DFT results

revPBE+D3(BJ) run on Ge5SiN8 (I-4), Bi_Ge (site 2 of 2), 20% Bi (remark: doubtful) finished: total magnetic moment per cell = 0.120 Bohr magnetons, highest spin moment of any atom = 0.019 Bohr magnetons
DFT-PBEsol run on Sr2ZrTiO6 (P4mm) finished: cell volume per atom = 13.1 Å³ per atom
DFT (LDA) run on BeMgO2 (P3m1), (11-20) surface, 7.6 Å film finished: electron affinity (EA) = 2.25 eV
PET-MAD-S 1.6 (machine-learned potential) run on SnGeSiN4 (P2_1/m) finished: G_Hill = 64.47 GPa, aggregate Young's modulus Y (VRH) = 173.0 GPa, isotropic Poisson ratio (VRH) = 0.342, Vickers hardness (empirical model) = 9.735 GPa, polycrystalline longitudinal sound velocity = 7.303 km s⁻¹, vt (polycrystal) = 3.582 km s⁻¹
MEAM (force field) run on Si3C5 (P-43m) finished: bulk modulus B = 191 GPa
PET-OMat-S (machine-learned potential) run on FePt2Ni3 (P4/mmm) finished: elastic tensor component C44 = 104.8 GPa, isotropic Poisson ratio (VRH) = 0.336
r²SCAN+D4 run on B1 CeS(1 1 0) surface, 7.9 Å film finished: E_vac − EF = 2.31 eV [measured: CeS (phase not stated): work function 3.95 eV (1700 K, thermionic emission)]
DFT-r2SCAN run on LiBGeO4 (I-4), (100) surface, 11.3 Å film finished: electron affinity (EA) = 3.26 eV
rev-vdW-DF2 run on WMoSe4 (C2/m), 2D form, 2 layers finished: valence band maximum below the vacuum level = 5.30 eV
HSE06@PBE run on Cd2SSe(1 0 0) surface (Pmn2_1), 8.4 Å film finished: valence band maximum below the vacuum level = 6.46 eV
r²SCAN+rVV10 run on Pt2S2SeTe (P3m1), neutral S vacancy (site 2 of 2), 24-atom cell finished: mean density of states in a window of roughly ±0.4 eV centred on EF = 0.284 states/eV per atom
DFT-PBEsol run on TiBiRu2O6 (R3) finished: highest spin moment of any atom = 0.470 Bohr magnetons
DFT-PBE run on InGa3GeO8 (P1), neutral V_O (site 2 of 8), 26-atom cell, from the pure elements (remark: doubtful: it includes the strain energy of another functional's geometry) finished: energy of formation = 3.73 eV
DFT-r2SCAN run on La5Sb3 (P6_3/mcm), neutral V_Sb, 32-atom cell, Sb-rich finished: energy of formation = 4.37 eV
MACE-MPA-0 (machine-learned potential) run on InGaSbAs (R3m), (11-20) surface, 4.4 Å film finished: γ_surf = 0.30 J m-2
DFT-PBEsol run on B2CTe, Sb substituting for Te in a sheet, 11.1% Sb (remark: doubtful) finished: E_vac − EF = 3.17 eV
DFT-r2SCAN run on NaSi2N3 (Cmc2_1), Cd_Na, 25% Cd (remark: doubtful) finished: total magnetic moment per cell = 0.499 Bohr magnetons, highest spin moment of any atom = 0.164 Bohr magnetons
DFT-PBE run on Mg3ZnO4 (Pm-3m) finished: calculated band-gap energy = 2.33 eV
DFT-PBE run on Zn4SeS3 (Cm) finished: calculated band-gap energy = 1.46 eV
DFT-PBEsol run on ScInO3(0001) surface (R-3), 9.6 Å film finished: valence band maximum below the vacuum level = 6.51 eV
PBE+D3(BJ) run on Ti3ZrS8 (P2/m) finished: average nearest-neighbor distance around Ti (CN = 6) = 2.427 angstrom
DFT-PBEsol run on TaMoSeS3, 2D form (remark: doubtful) finished: E_vac − EF = 5.93 eV
DFT (LDA) run on Fe3Pt, thin (111)-oriented layer, about 11 Å thick, with Ru for the outermost Fe finished: magnetization M = 0.89 Bohr magnetons per atom
MS2 run on GeS2-II finished: calculated minimum vertical band gap = 3.187 eV
DFT-PBE run on CoFe(11-20) surface (P-6m2), 4.9 Å film (remark: doubtful) finished: γ_surf = 3.30 J m-2
DFT-PBE run on Sr2HfTiO6(1 0 0) surface (I4/m), 5.7 Å film finished: γ_surf = 0.88 J m-2
DFT (LDA) run on orthorhombic SnSe (Pnma), 2D form, 1 layer finished: valence band maximum below the vacuum level = 4.58 eV [measured: SnSe (orthorhombic (GeS-type, Pnma)): ionisation energy 4.92 eV ((100) face, XPS secondary cut-off)]
DFT-PBEsol run on CSiO4 (P321) (remark: doubtful: it includes the strain energy of another functional's geometry) finished: formation energy per atom = -1.66 eV/atom
DFT-PBEsol run on RbCd4As3 (R-3m), C_As (4-fold site), 16.7% C (remark: doubtful) finished: mean density of states in a window of roughly ±0.4 eV centred on EF = 0.214 states/eV per atom
DFT-r2SCAN run on ScNi2Si2 (I4/mmm) (remark: doubtful: the average over energy may be far from the value at the Fermi level itself, and can even change the other way) finished: mean density of states in a window of roughly ±0.4 eV centred on EF = 0.608 states/eV per atom
DFT (LDA) run on FeB-type LaSi (Pnma), neutral V_La, 32-atom cell (remark: doubtful: the average over energy may be far from the value at the Fermi level itself, and can even change the other way) finished: mean density of states in a window of roughly ±0.4 eV centred on EF = 0.769 states/eV per atom
PBE+rVV10L run on FeAl(1 1 0) surface (Pm-3m), 8.1 Å film finished: mean density of states in a window of roughly ±0.2 eV centred on EF = 0.938 states/eV per atom, spin polarization around the Fermi energy = -57.76 %, highest spin moment of any atom = 2.098 Bohr magnetons